DFT results

1. Sc2Be2C2S [R-3m]: r2SCAN volume 11.5 Å³ per atom
2. CuMn2Se4 [Fd-3m]: r2SCAN magnetization M 1.00 μ_B/atom
3. cesium cadmium tribromide (CsCdBr3) [Imma]: r2SCAN r2SCAN high-frequency relative permittivity 3.76
4. NaLaO2 [I41/amd]: r2SCAN+rVV10 volume 16.2 Å³ per atom
5. BaBi2SnS5 [Cmcm]: r2SCAN formation energy per atom -0.88 eV atom⁻¹
6. LaPdZn4Ga2 [P4/mmm]: r2SCAN elastic shear modulus 21 GPa, Young modulus 59 GPa
7. KGeBr3 [Cmc21]: r2SCAN+rVV10 crystallographic density D_x 3.88 g/cm^3, atomization energy per atom 3.03 eV atom⁻¹
8. RaTe2 [C2/c]: r2SCAN formation energy per atom -1.35 eV atom⁻¹
9. cesium hexachlorobismuthate(III) (Cs3BiCl6) [P21/c]: HSE06 calculated direct gap E_g^dir 5.10 eV
10. KMnFeO4 [P21/m]: r2SCAN+U (remark: the magnetic order is undecided) magnetization M 0.29 μ_B/atom
11. RuOsTe4 [P2/m]: HSE06 calculated E_gap 1.04 eV
12. NbXeBr5 [P-1]: r2SCAN+rVV10 elastic shear modulus 3 GPa, Young modulus 9 GPa
13. lithium hypomanganate (Li3MnO4) [Pmn21]: r2SCAN+U maximum local magnetic moment 1.58 μ_B, saturation magnetization 0.28 T, FM stabilisation energy against the most favourable competing order 1 meV per magnetic atom
14. Ti7Ni16Si6 [Fm-3m], compare: mixture: RPBE RPBE band gap 0.00 eV
15. lithium rhodate(IV) (Li2RhO3) [C2/m]: r2SCAN formation energy per atom -1.59 eV atom⁻¹
16. tetragonal strontium titanium oxide: HSE06 E_g (HSE06) 3.39 eV; vs lab value: band gap 3.25 eV (perovskite, single crystal, 8 K, time-gated photoluminescence)